BeSnSSe (P3m1) by WC → V/N 23.6 Å³ per atom
ZrSiO<sub>4</sub> (I4<sub>1</sub>/amd), +4.5% biaxial strain in the (110) plane by r²SCAN → V/N 11.3 Å³ per atom [measured: unstrained ZrSiO4 (I41/amd): volume = 10.97 Å³/atom (diffraction)]
Li<sub>3</sub>MgLa<sub>2</sub>Pd<sub>4</sub> (C222) by GGA-PBEsol → V/N 19.5 Å³ per atom
Au<sub>3</sub>In (P4/mmm) by GGA-PBEsol → V/N 18.4 Å³ per atom [measured: Au3In (Pmmn): volume = 17.98 Å³/atom (diffraction)]
CoMn<sub>3</sub>Ni<sub>4</sub> (P4/mmm) by MEAM (force field) (remark: not the ground state) → V/N 11.5 Å³ per atom
ordered VSe<sub>0.75</sub>S<sub>1.25</sub> (Cm) by HSE06+D3(BJ) (remark: doubtful) → V/N 17.6 Å³ per atom
HfSeTe (P3m1), +1% biaxial strain in the (0001) plane by rVV10 → V/N 29.1 Å³ per atom
SrAgF<sub>4</sub> (I4/mcm) by r²SCAN+SOC → V/N 15.4 Å³ per atom